W2S3Se (P3m1), neutral Se-on-W antisite (next to 6 S), 24-atom cell; r2SCAN+D3(BJ); calculated widest DOS gap near the Fermi level EF 0.502 eV
trigonal CaMg2As2 (P-3m1, trigonal); hybrid DFT (HSE06); calculated widest DOS gap near the Fermi level EF 1.868 eV; calculated energy gap between occupied and unoccupied states 1.868 eV
monoclinic Mg2GeSiN4 (Pc, monoclinic); r2SCAN0; calculated widest DOS gap near the Fermi level EF 5.951 eV; calculated energy gap between occupied and unoccupied states 5.951 eV
tetragonal HfZrSi2O8 (I-4, tetragonal), N_O (site 1 of 2), 1 in 16; HSE06@PBE; calculated widest DOS gap near the Fermi level EF 3.005 eV; calculated energy gap between occupied and unoccupied states 2.745 eV; total spin moment ms of the cell 1 Bohr magnetons; maximum spin magnetic moment on a single atom 0.269 Bohr magnetons
cubic Mg4TiN4 (P-43m, cubic); PBE0; calculated widest DOS gap near the Fermi level EF 4.134 eV; calculated energy gap between occupied and unoccupied states 4.134 eV
monoclinic Ti3VO8 (Pm, monoclinic); DFT-LDA; calculated widest DOS gap near the Fermi level EF 2.158 eV; calculated energy gap between occupied and unoccupied states 0.109 eV
2H-WSe2 (P63/mmc); DFT-LDA; calculated widest DOS gap near the Fermi level EF 0.986 eV; calculated energy gap between occupied and unoccupied states 0.986 eV [experiment: band gap = 1.2 eV (2H)]
rhombohedral MgZnGe2O6 (R3, rhombohedral), Ga_Ge (site 1 of 2), 1 in 8; mBJ; calculated widest DOS gap near the Fermi level EF 4.909 eV; calculated energy gap between occupied and unoccupied states 0.000 eV